| Compound | Space group | System | observed | Method | Result |
|---|---|---|---|---|---|
| orthorhombic Re2W3ScB4 | Pmmm | - | - | r2SCAN meta-GGA | enthalpy of formation -0.4 eV per atom |
| glaserite-type Cs1.5Na0.5MoO4 | - | - | - | HSE06 hybrid DFT | calculated lowest direct bandgap 6.27 eV; ρ_calc 4.18 g cm⁻³; E_compound − E_competing phases 5 meV atom⁻¹ |
| tetragonal Tl3NaSe4 | P4/mcc | - | - | r2SCAN meta-GGA | net magnetic moment μ 0.0 μB per atom |
| rhombohedral Zr3AgTe6 | R-3 | - | - | r²SCAN+rVV10 | enthalpy of formation -0.9 eV per atom |
| K3Cu8S6 | C2/m | - | volume = 18.72 Å³/atom (diffraction) | r2SCAN meta-GGA | V/N 18 Å³/atom |
| K2NaNiF6 | I4/mmm | - | - | r²SCAN+U | enthalpy of formation -2.7 eV per atom |
| tetragonal Os2Si3 | P-4c2 | - | Os2Si3 (Pbcn): formation enthalpy = -49.5 kcal/mol (298 K) | r2SCAN meta-GGA | enthalpy of formation -0.4 eV per atom |
| monoclinic Bi3O4Cl | C2/c | - | volume = 18.66 Å³/atom (293 K, diffraction) | r²SCAN+rVV10 | V/N 19 Å³/atom |
| tetragonal PbRh4Mn2Ge | P4/nmm | - | - | r2SCAN meta-GGA | enthalpy of formation -0.4 eV per atom |
| rhombohedral Fe2Zn3O6 | R3m | - | - | r²SCAN+U | ρ_calc 5.40 g cm⁻³; E_compound − E_competing phases 56 meV atom⁻¹ |
| monoclinic Be2BO3HF2 | C2 | - | - | HSE06 hybrid DFT | V/N 11 Å³/atom |
| tetragonal Zn12Y | I4/mmm | - | - | GGA-PBE | net magnetic moment μ 0.0 μB per atom |
| Co9P | P4/m | transition: Curie | - | PBE force theorem, Monte Carlo | TC from force-theorem Jij 956 K |
| trigonal Nb2Sr2Ba2O9 | P-3m1 | - | - | r²SCANh | net magnetic moment μ 0.0 μB per atom |
| Pt2GeSi | Pmn21 | - | - | r2SCAN meta-GGA | V/N 16 Å³/atom |
| V6SbTe | Pm-3 | - | - | r2SCAN meta-GGA | enthalpy of formation -0.2 eV per atom |